Compound & Symmetry & System & Theory & Remark & Result & measured \\
\hline
MnCo2Ga3 & P4/mmm & - & r2SCAN+rVV10 & - & cell volume per atom 12 Å³/atom & - \\
Mn2CoAl & F-43m & - & DFT-r2SCAN & - & calculated band gap 0.0 eV & - \\
In2Ga3AlP6 & P3m1 & - & DFT-PBEsol & - & transverse wave speed c_T in a polycrystalline solid 3.188 km s⁻¹; elastic-constant Debye temperature T_D 377.8 K & - \\
BaScGa & P4/nmm & - & SevenNet-l3i5 (machine-learned potential) & doubtful: it relaxed to a cell whose proportions differ from the given one's by over 8% & bulk modulus K 26 GPa & - \\
CuAl2Se3I & Cm & at 2 GPa & DFT-PBEsol & doubtful & mean electronic dielectric constant ε_∞ 7.022; direction-averaged n(0) 2.650 & - \\
Ta2NiAl3 & P63/mmc & - & PET-OMat-S (machine-learned potential) & - & C44 115.9 GPa; ν_VRH 0.217; longitudinal wave velocity of the polycrystalline aggregate 5.879 km s⁻¹; transverse wave speed c_T in a polycrystalline solid 3.533 km s⁻¹; elastic-constant Debye temperature T_D 474.1 K & - \\
RbAuSeSO8 & P1 & - & mBEEF & - & cell volume per atom 16 Å³/atom & - \\
Ti4CN & Cmmm & - & PET-MAD-S 1.6 (machine-learned potential) & - & cell volume per atom 13 Å³/atom & - \\
Zn2Cd3SSe4 & Imm2 & - & vdW-DF2 & - & formation enthalpy -0.7 eV atom⁻¹ & - \\
β-tricalcium dinitride & - & - & r2SCAN+D4 & - & mean electronic dielectric constant ε_∞ 5.982; direction-averaged n(0) 2.446 & - \\
MgAs2 & P21/m & - & SCAN & doubtful: it includes the strain energy of another functional's geometry & formation enthalpy -0.2 eV atom⁻¹ & - \\
Cs4Zn4As3P & Imm2 & - & DFT-r2SCAN & - & formation enthalpy -0.6 eV atom⁻¹ & - \\
Ga4In2PSb5 & P3m1 & - & DFT-PBEsol & without LO-TO splitting & highest-frequency Γ mode without LO–TO splitting 332 1/cm & - \\
La2O3 & Pnma & - & r2SCAN+D3(BJ)-ATM & - & cell volume per atom 16 Å³/atom & La2O3 (Ia-3): volume = 18.62 Å³/atom (diffraction) \\
Pb2MgS2Se & P-3m1 & on the lattice of Pb2CdS2Se & DFT-r2SCAN & - & calculated band gap 0.9 eV & - \\
Cd3HgSe2STe & Cm & - & r2SCAN+D3(BJ)-ATM & - & cell volume per atom 29 Å³/atom & - \\